Calculated properties

Au4In3Sb (space group P2/c) | r2SCAN | ΔEf -0.2 eV per atom
Zr2AuIn3 (space group R-3m), on the lattice of Zr2AuAl3 | r2SCAN | average nearest-neighbour interatomic distance 2.791 angstrom | mean In-site bond distance (CN = 6) 2.660 angstrom
La2YIn3Se6 (space group C2/m) | SevenNet-0 (machine-learned potential) | V/N 31 Å³/atom
orthorhombic Ba1 Pd1 S2 (space group Cmcm), (001) biaxial strain, ε = -2% | PBEsol | E_strain 7.401 meV/atom | average of the two in-plane principal stresses (tension taken as positive) -2.416 GPa
layered perovskite strontium pyroniobate (space group Cmc21), uniaxial strain ε = -0.8% along [001] | HSE06 | computed minimum direct energy gap 4.285 eV; vs observed: unstrained Sr2Nb2O7 (layered perovskite, Cmc21): band gap 3.9 eV
TiMoS2Se2 (space group P3m1), -1.5% uniaxial strain along [11-20] | rVV10 | V/N 20 Å³/atom
monoclinic Mg2 N3 Ta1 (space group C2/c), +1.5% strain along the [010] axis, no transverse cell relaxation | DD-RSH-CAM | computed minimum direct energy gap 3.899 eV
rhombohedral S3 Te1 Zn4 (space group R3m), at 2 GPa | HSE06 | computed Eg 1.2 eV
rhombohedral Co1 Ga1 In1 O6 Sc1 (space group R3) | HSE06 (remark: doubtful) | me* 2.32 m_0
orthorhombic Al1 Ga1 S3 (space group Cmc21), (010) biaxial strain, ε = -1.5% | r2SCAN+D3(BJ) | E_strain 5.724 meV/atom | average of the two in-plane principal stresses (tension taken as positive) -3.098 GPa
pyrite-type SiN2, (001) biaxial strain, ε = -2.4% | PET-OMAD-S+D3(BJ) (machine-learned potential) | V/N 7 Å³/atom
orthorhombic Cs2 Na2 Ni1 Pd1 Se4 (space group Pmm2) | HSE06 | me* 0.55 m_0
trigonal In1 O3 Si1 (space group P-31m), -3% strain along the [1-100] axis, no transverse cell relaxation | TPSSh | computed minimum direct energy gap 3.468 eV
monoclinic As1 B2 Sb1 (space group Cm), Cm-type order, 50% pairs of dissimilar atoms | HSEsol (remark: doubtful: it includes the strain energy of another functional's geometry) | E_rel (reference: Cm ordering, 44% unlike pairs) -5.936 meV/atom
rhombohedral Al1 In6 P5 Sb2 (space group R3m), (0001) biaxial strain, ε = -1.2% | MACE-MPA-0+D3(BJ) (machine-learned potential) | E_strain 2.700 meV/atom | average of the two in-plane principal stresses (tension taken as positive) -1.325 GPa
MnPb3O8 (space group R-3m) | LDA+U | highest spin magnetic moment among all atomic sites 3.189 μ_B
tetragonal Co2 Ni1 Sn1 (space group P4/mmm) | PBEsol | elastic constant C12 163.3 GPa | elastic constant C13 156.1 GPa | elastic constant C33 258.6 GPa | elastic constant C44 119.9 GPa | highest spin magnetic moment among all atomic sites 1.021 μ_B | Hill-averaged Poisson ratio 0.312
orthorhombic Mo1 Ni1 Ru1 W1 (space group Pmm2) | LAK | density of states N(E) averaged over approximately EF ± 0.2 eV 0.916 states/eV per atom | average Fermi velocity 3.492 10⁵ m/s
orthorhombic gallium orthovanadate (space group Cmcm), uniaxial strain ε = +0.75% along [100] | PET-OMat-S+D3(BJ) (machine-learned potential) | V/N 12 Å³/atom
hexagonal Al1 Nd1 Zn1 (space group P-62m) | r2SCAN | V/N 22 Å³/atom
Cu4ZnCdGe2S2Se6 (space group Cm), at 4.5 GPa | CAM-B3LYP | computed Eg 3.9 eV
C10H8Cl2CuI2N2 (space group P-1), +0.5% uniaxial strain along [100] | r2SCAN (remark: doubtful) | me* 3.19 m_0
infinite-layer CaFeO2 (space group P4/mmm) | r2SCAN | unit-cell parameter a 3.881 angstrom | c lattice constant 3.165 angstrom | crystal density 4.456 g cm⁻³ | average nearest-neighbour interatomic distance 2.081 angstrom; vs observed: a = 3.891, c = 3.354 Å (diffraction)
cubic Ge1 O3 Si1 (space group Pm-3m) | QSGW | computed minimum direct energy gap 4.000 eV | optical transition energy (median) 7.786 eV
cubic Hf1 Ir1 Mn1 Sn1 (space group F-43m) | SCAN | ΔEf -0.5 eV per atom
ErOF (space group R-3m) | HSE06+D3(BJ) | net spin moment 1.0 Bohr magnetons per atom
SrPbCu4O6 (space group C2/m) | r2SCAN | unit-cell parameter a 7.841 angstrom | cell length b 7.130 angstrom | c lattice constant 6.109 angstrom | crystal density 6.624 g cm⁻³ | average nearest-neighbour interatomic distance 2.022 angstrom | ∠(a, c) of the conventional cell 108.8 degrees
CdMgSTe (space group I-4m2) | r2SCAN | ΔEf -0.9 eV per atom
trigonal Ag1 Al2 La1 Pt2 (space group P-3m1), at the lattice parameters of MgLaPt2Al2 | SCAN+rVV10 | computed Eg 0.0 eV
ScAuSn5 (space group P4/mmm), on the lattice of ScAuIn5 | N12 | computed Eg 0.0 eV
rhombohedral C3 P1 V6 (space group R3) | vdW-DF-C09 | density of states N(E) averaged over approximately EF ± 0.2 eV 0.757 states/eV per atom
rhombohedral B2 Ga1 O6 Y1 (space group R-3) | SevenNet-0 (machine-learned potential) | bulk modulus 148 GPa